Crystal & Symmetry & Method & Result & measured \\
\hline
lanthanum pyrosilicate (La$_2$Si$_2$O$_7$) & C2/m & r2SCAN meta-GGA & volume 15 Å³ per atom & La2Si2O7 (P-1): volume 13.17 Å³/atom (diffraction) \\
TiV2Tc2Co & Pmma & r2SCAN meta-GGA & calculated band gap 0.0 eV & - \\